Calculated properties

orthorhombic C4H6N2Se2Ge (space group Pmmn) was studied in HSE06+D3, where its volume equals 15.1 Å³/atom.

ε-Ti2N (space group P4_2/mnm) was studied in r2SCAN, where its volume equals 12.3 Å³/atom. When it is measured, the volume is 12.37 Å³/atom (diffraction).

tetragonal Cu1 F1 S1 Sr1 (space group P4/nmm) (uniaxial [001] strain of -2.4%) was studied in r2SCAN, where its volume equals 16.7 Å³/atom. In the lab, unstrained Cu1 F1 S1 Sr1 (P4/nmm) shows a volume of 16.94 Å³/atom (diffraction).

Within r2SCAN, hexagonal Al3 Cu1 (space group P6_3/mmc) is found to have a volume of 15.4 Å³/atom.

Within r2SCAN, monoclinic Au2 In1 La1 O4 (space group C2/m) is found to have a volume of 17.2 Å³/atom.

PdCo2Sn4 (space group C2/m) (-0.8% biaxial strain in the (100) plane) was studied in HSE06, where its volume equals 18.1 Å³/atom.

Within r2SCAN, hexagonal Al7 Rh1 (space group P-6m2) (at 10 GPa) is found to have a volume of 14.9 Å³/atom.

Within PET-MAD-S 1.6 (machine-learned potential), Ta5Pd2 (space group I4/mmm) (+1.2% uniaxial strain along [100]) is found to have a volume of 17.2 Å³/atom.

Within r2SCAN, monoclinic Ca2 N1 Sb1 Zn1 (space group P2_1/m) ((100) biaxial strain, ε = -0.5%) is found to have a volume of 21.8 Å³/atom.

trigonal Ga1 La1 N2 (space group P3_121) (uniaxial [0001] strain of -1.2%) was studied in PBEsol, where its volume equals 14.8 Å³/atom.

monoclinic Nb1 S4 Ti1 (space group C2/m) was studied in r2SCAN, where its volume equals 22.0 Å³/atom.

orthorhombic Al8 Bi3 P5 (space group Amm2) was studied in PET-OMat-S (machine-learned potential), where its volume equals 24.9 Å³/atom.

Within PET-OMAD-S (machine-learned potential), trigonal Hg5 Pb3 S8 (space group P3m1) is found to have a volume of 28.4 Å³/atom.

orthorhombic Ge1 Li2 S4 Zn1 (space group Pmn2_1) was studied in PET-OMAD-S (machine-learned potential), where its volume equals 19.6 Å³/atom. In the lab, Ge1 Li2 S4 Zn1 (Pc) shows a volume of 19.84 Å³/atom (296 K, diffraction).

tetragonal Cs1 Mn1 O4 Rb2 (space group I-4) was studied in PBEsol, where its volume equals 22.8 Å³/atom.

rhombohedral Al5 As1 N3 P1 (space group R3m) (at 5 GPa) was studied in PET-MAD-S 1.6 (machine-learned potential), where its volume equals 13.6 Å³/atom.

monoclinic Hg1 N3 (space group P2_1/c) was studied in r2SCAN+D3(BJ), where its volume equals 16.1 Å³/atom.

Within r2SCAN, cubic BaFeO3 (space group Pm-3m) (uniaxial [001] strain of +1.2%) is found to have a volume of 12.3 Å³/atom. Experiment gives unstrained BaFeO3 (R3m) a volume of 13.08 Å³/atom (293 K, diffraction).

orthorhombic Fe1 La1 O3 (space group Imma) ((001) biaxial strain, ε = +0.8%) was studied in PBEsol (remark: doubtful), where its volume equals 11.2 Å³/atom. When unstrained Fe1 La1 O3 (Pnma) is measured, the volume is 12.14 Å³/atom (275 K, diffraction).

tetragonal Cu1 Ga4 Rh5 (space group P4/mmm) was studied in PET-OMat-S (machine-learned potential), where its volume equals 13.8 Å³/atom.

PbSnTe2 (space group P4/mmm) (-2.25% biaxial strain in the (001) plane) was studied in PET-MAD-S 1.6 (machine-learned potential), where its volume equals 32.4 Å³/atom.

monoclinic As1 B1 In2 P2 (space group Cm) was studied in HSE06, where its volume equals 20.8 Å³/atom.

Within r2SCAN, monoclinic Ge3 Si1 (space group C2/m) is found to have a volume of 22.0 Å³/atom.

tetragonal Ag2 Al2 La1 (space group I4/mmm) was studied in r2SCAN, where its volume equals 21.5 Å³/atom.